Q: What does r2SCAN give for K2YScS4 (P2/m)?
A: The volume is 24 Å³/atom.

Task: estimate the r2SCAN result for CsScF4 (Pmmn).
Answer: volume 18 Å³/atom

Task: estimate the r2SCAN result for Cu3FeSe4 (P-43m).
Answer: volume 21 Å³/atom

Task: estimate the r2SCAN result for BaCaBiAmO6 (P-1).
Answer: volume 16 Å³/atom

Task: estimate the r2SCAN result for Cs2PmTbO4 (P2/m).
Answer: volume 19 Å³/atom

Task: estimate the r2SCAN+rVV10 result for BeB2H6 (Ibam).
Answer: volume 8 Å³/atom

Task: estimate the r2SCAN result for ScPt2Sn (Pmmn).
Answer: volume 18 Å³/atom
In experiments on ScPt2Sn (Fm-3m), the volume is 17.28 Å³/atom (diffraction).

Q: What does r2SCAN+U+rVV10 give for Rb3Mo2Cl9 (P63/mmc)?
A: The volume is 27 Å³/atom.
Experimentally, it has a volume of 27.00 Å³/atom (diffraction).

Task: estimate the r2SCAN result for Mn2ZrAl (Fm-3m).
Answer: volume 16 Å³/atom

Q: What does r2SCAN give for Sr3Au3Zn8 (Immm)?
A: The volume is 20 Å³/atom.

Q: What does r2SCAN give for Rb2ScIO6 (R-3m)?
A: The volume is 15 Å³/atom.

Q: What does r2SCAN give for CaNiIrSi2 (I-4m2)?
A: The volume is 16 Å³/atom.

Q: What does r2SCAN+rVV10 give for NaSnSb (P6_3mc)?
A: The volume is 31 Å³/atom.

Q: What does r2SCAN give for Y(SeO3)F (P21/m)?
A: The volume is 17 Å³/atom.

Task: estimate the r2SCAN result for Mg2FeRuP2 (Ibam).
Answer: volume 15 Å³/atom

Q: What does r2SCAN give for LaRhGa3 (I4mm)?
A: The volume is 20 Å³/atom.

Task: estimate the r2SCAN result for GaOF (P2_1/c).
Answer: volume 12 Å³/atom

Task: estimate the r2SCAN result for Ba2Ti11O24 (P1).
Answer: volume 12 Å³/atom

Task: estimate the r2SCAN result for Y5ZrIr6 (Cmmm).
Answer: volume 20 Å³/atom

Q: What does r2SCAN give for Sc3MgIn2 (C2/m)?
A: The volume is 22 Å³/atom.

Task: estimate the r2SCAN+rVV10 result for Ba2Ga (I4/mmm).
Answer: volume 43 Å³/atom

Task: estimate the r2SCAN+rVV10 result for Cs2Sr3Cl8 (C2/m).
Answer: volume 39 Å³/atom

Q: What does r2SCAN give for Ba3Pd4Ag2 (C2/m)?
A: The volume is 26 Å³/atom.

Task: estimate the r2SCAN result for SrMgAg4Sn2 (R-3m).
Answer: volume 22 Å³/atom

Task: estimate the r2SCAN+rVV10 result for plumboselite (Pb3O2(SeO3)) (Cmc21).
Answer: volume 18 Å³/atom
As measured, Pb3O2(SeO3) (Cmc21) has a volume of 18.11 Å³/atom (diffraction).

Task: estimate the r2SCAN result for CaAg4In4 (I4/m).
Answer: volume 23 Å³/atom

Q: What does r2SCAN give for Y3Ru2Zn3 (Cmcm)?
A: The volume is 20 Å³/atom.

Task: estimate the r2SCAN+rVV10 result for (H3O)2SnCl6·8H2O (P2_1/c).
Answer: volume 11 Å³/atom
Experiment gives (H3O)2SnCl6·8H2O (P21/c) a volume of 11.61 Å³/atom (diffraction).

Task: estimate the r2SCAN result for Zn2As2O7 (C2/c).
Answer: volume 12 Å³/atom

Task: estimate the r2SCAN+rVV10 result for C4H6ClLiO6 (P-1).
Answer: volume 10 Å³/atom
In the lab, it shows a volume of 10.29 Å³/atom (110 K, diffraction).

Q: What does r2SCAN give for PaRuPt2 (P4/mmm)?
A: The volume is 17 Å³/atom.

Q: What does r2SCAN give for ScNbSnC (P-6m2)?
A: The volume is 17 Å³/atom.